r2SCAN meta-GGA run on orthorhombic BaBiO(BO3) (No. 62) finished: shear modulus = 30.6 GPa, Young modulus = 77.3 GPa, Poisson's coefficient ν = 0.26, mass per unit volume = 6.46 g/cm3, K = 50.6 GPa, elastic anisotropy (universal index) = 1.1
r2SCAN meta-GGA run on cubic Ir2ZnAl (No. 225) finished: shear modulus = 124 GPa, Young modulus = 319 GPa, Poisson's coefficient ν = 0.28, mass per unit volume = 14.7 g/cm3, K = 245 GPa, elastic anisotropy (universal index) = 0.07
r2SCAN meta-GGA run on hexagonal Y7Ni3 (No. 186) finished: shear modulus = 16.6 GPa, Young modulus = 45.2 GPa, Poisson's coefficient ν = 0.36, mass per unit volume = 5.23 g/cm3, K = 54.7 GPa, elastic anisotropy (universal index) = 0.24
r2SCAN meta-GGA run on CaSnO3 (Pnma) finished: shear modulus = 89.0 GPa, Young modulus = 227 GPa, Poisson's coefficient ν = 0.27, mass per unit volume = 5.55 g/cm3, K = 166 GPa, elastic anisotropy (universal index) = 0.05 [expt.: shear modulus = 89.3 GPa (powder, ultrasonic interferometry), density = 5.572 g/cm³ (perovskite type, X-ray cell volume), bulk modulus = 163 GPa (GdFeO3-type perovskite, isothermal, from high-pressure compression)]
r2SCAN meta-GGA run on orthorhombic Y6Co2Al (No. 71) finished: shear modulus = 31.8 GPa, Young modulus = 79.5 GPa, Poisson's coefficient ν = 0.25, mass per unit volume = 4.97 g/cm3, K = 53.2 GPa, elastic anisotropy (universal index) = 0.03
r2SCAN meta-GGA run on orthorhombic MgGaO(BO3) (No. 62) finished: shear modulus = 81.8 GPa, Young modulus = 210 GPa, Poisson's coefficient ν = 0.29, mass per unit volume = 4.27 g/cm3, K = 162 GPa, elastic anisotropy (universal index) = 0.77
r2SCAN meta-GGA run on tetragonal ZrCu2Si2 (No. 139) finished: shear modulus = 76.7 GPa, Young modulus = 198 GPa, Poisson's coefficient ν = 0.29, mass per unit volume = 6.40 g/cm3, K = 155 GPa, elastic anisotropy (universal index) = 0.05
r2SCAN meta-GGA run on NiRhZnIn (Pmmm) finished: shear modulus = 68.4 GPa, Young modulus = 180 GPa, Poisson's coefficient ν = 0.32, mass per unit volume = 9.96 g/cm3, K = 165 GPa, elastic anisotropy (universal index) = 1.5
r2SCAN meta-GGA run on monoclinic Cs2HAsO4·2H2O (No. 14) finished: shear modulus = 9.1 GPa, Young modulus = 24.5 GPa, Poisson's coefficient ν = 0.34, mass per unit volume = 3.64 g/cm3, K = 24.7 GPa, elastic anisotropy (universal index) = 1.7
r²SCAN+U run on monoclinic MgMn2V4O12 (No. 5) finished: shear modulus = 28.6 GPa, Young modulus = 76.9 GPa, Poisson's coefficient ν = 0.35, mass per unit volume = 3.53 g/cm3, K = 81.3 GPa, elastic anisotropy (universal index) = 0.73
r²SCAN+U run on triclinic Zn2FeV3O11 (No. 2) finished: shear modulus = 40.0 GPa, Young modulus = 109 GPa, Poisson's coefficient ν = 0.36, mass per unit volume = 4.14 g/cm3, K = 132 GPa, elastic anisotropy (universal index) = 0.31
r2SCAN meta-GGA run on orthorhombic SrMg2Ga (No. 63) finished: shear modulus = 24.9 GPa, Young modulus = 60.1 GPa, Poisson's coefficient ν = 0.21, mass per unit volume = 3.23 g/cm3, K = 33.3 GPa, elastic anisotropy (universal index) = 0.73
r2SCAN meta-GGA run on Sm3Cu4Ge4 (Immm) finished: shear modulus = 67.4 GPa, Young modulus = 166 GPa, Poisson's coefficient ν = 0.23, mass per unit volume = 8.27 g/cm3, K = 102 GPa, elastic anisotropy (universal index) = 0.19
r²SCAN+rVV10 run on HfSnSe4 (P2/m) finished: shear modulus = 18.7 GPa, Young modulus = 47.1 GPa, Poisson's coefficient ν = 0.26, mass per unit volume = 6.53 g/cm3, K = 26.2 GPa, elastic anisotropy (universal index) = 3.3
r²SCAN+U+rVV10 run on rhombohedral Cs3VBr6 (No. 167) finished: shear modulus = 5.1 GPa, Young modulus = 13.4 GPa, Poisson's coefficient ν = 0.30, mass per unit volume = 3.84 g/cm3, K = 8.9 GPa, elastic anisotropy (universal index) = 2.4
r2SCAN meta-GGA run on La10Si8O3 (P6/mmm) finished: shear modulus = 50.5 GPa, Young modulus = 126 GPa, Poisson's coefficient ν = 0.25, mass per unit volume = 5.65 g/cm3, K = 83.1 GPa, elastic anisotropy (universal index) = 0.16
r²SCAN+U run on rhombohedral Ba7Fe(BO3)6 (No. 148) finished: shear modulus = 26.1 GPa, Young modulus = 69.2 GPa, Poisson's coefficient ν = 0.33, mass per unit volume = 4.81 g/cm3, K = 64.6 GPa, elastic anisotropy (universal index) = 0.24
r2SCAN meta-GGA run on Mo2Pd3Pt4 (C2/m) finished: shear modulus = 110 GPa, Young modulus = 289 GPa, Poisson's coefficient ν = 0.32, mass per unit volume = 15.9 g/cm3, K = 260 GPa, elastic anisotropy (universal index) = 0.62
r²SCAN+U run on rhombohedral CrV2MoO6 (No. 146) finished: shear modulus = 87.1 GPa, Young modulus = 231 GPa, Poisson's coefficient ν = 0.32, mass per unit volume = 5.48 g/cm3, K = 218 GPa, elastic anisotropy (universal index) = 0.20
r²SCAN+rVV10 run on tetragonal Y2ZnBi4 (No. 115) finished: shear modulus = 30.1 GPa, Young modulus = 77.4 GPa, Poisson's coefficient ν = 0.29, mass per unit volume = 9.13 g/cm3, K = 59.1 GPa, elastic anisotropy (universal index) = 0.43
r2SCAN meta-GGA run on monoclinic Zr2Se3 (No. 9) finished: shear modulus = 43.4 GPa, Young modulus = 108 GPa, Poisson's coefficient ν = 0.24, mass per unit volume = 5.95 g/cm3, K = 69.2 GPa, elastic anisotropy (universal index) = 0.13
r2SCAN meta-GGA run on rhombohedral La6O8Se (No. 148) finished: shear modulus = 42.9 GPa, Young modulus = 103 GPa, Poisson's coefficient ν = 0.20, mass per unit volume = 6.30 g/cm3, K = 52.2 GPa, elastic anisotropy (universal index) = 0.75
r2SCAN meta-GGA run on tetragonal Sc5CuAg4 (No. 123) finished: shear modulus = 36.2 GPa, Young modulus = 95.9 GPa, Poisson's coefficient ν = 0.32, mass per unit volume = 6.19 g/cm3, K = 90.3 GPa, elastic anisotropy (universal index) = 0.62
r2SCAN meta-GGA run on tetragonal CaFe2Al2C (No. 123) finished: shear modulus = 79.5 GPa, Young modulus = 189 GPa, Poisson's coefficient ν = 0.19, mass per unit volume = 4.15 g/cm3, K = 98.6 GPa, elastic anisotropy (universal index) = 0.19